DFT results

compound, symmetry, method, remark, enthalpy of formation [eV per atom], measured
TiGa₂, #191, DFT-PBE, doubtful: it includes the strain energy of another functional's geometry, -0.25, -
LuRu₂Sn, #225, DFT-PBEsol, -, -0.38, -
HfSiC2, P3m1, DFT-PBE, -, -0.06, -
ZrTi₂N₃, #164, DFT (LDA), doubtful: it includes the strain energy of another functional's geometry, -2.16, -
AgZnPS4, I-4, DFT-PBE, doubtful: it includes the strain energy of another functional's geometry, -0.36, -
WC-type TaN, -, MACE-MPA-0 (machine-learned potential), -, -1.10, TaN (phase not stated): formation enthalpy -1.26 eV/atom (298 K)
L12 Pt₃Sn, #221, DFT-PBEsol, -, -0.40, "formation enthalpy -200.8 kJ/mol (298 K, direct calorimetry)"
Zn₂HgSeTe₂, #119, PBE+D3, -, -0.45, -
Mg₃BiSb, #12, DFT-PBE, -, -0.30, -
Nb₄Si₂CN, #164, PET-MAD-S 1.6 (machine-learned potential), -, -0.70, -
Cr₃Sn, #223, DFT (r2SCAN), -, 0.49, -
LiCdPS₄, #82, r2SCAN+D4, doubtful: it includes the strain energy of another functional's geometry, -0.80, -